| crystal | space group | case | method | V/N [Å³/atom] | measured |
|---|---|---|---|---|---|
| Nb3RuCN2 | I4mm | at 2 GPa | DFT-r2SCAN | 12 | - |
| OZn | P4/mmm | -3% equibiaxial strain in (001) | LDA+U | 13 | unstrained OZn (P63mc): volume = 11.90 Å³/atom (298 K, diffraction) |
| Ag3CoCu2 | P4mm | under 1.5 GPa | EAM (force field) | 14 | - |
| CN4Si2 | P21/m | +2% uniaxial deformation along [010] | MACE-MPA-0 (machine-learned potential) | 9 | - |
| CuInNi | I4mm | under 3 GPa | DFT-PBEsol | 14 | - |
| L11 CuNi | - | -2.4% uniaxial deformation along [1-100] | PET-MAD-S 1.6 (machine-learned potential) | 11 | - |
| beta-Co | - | - | PBE+rVV10L | 11 | volume = 11.17 Å³/atom (diffraction) |
| CdGaLa | P-6m2 | - | SevenNet-0 (machine-learned potential) | 26 | - |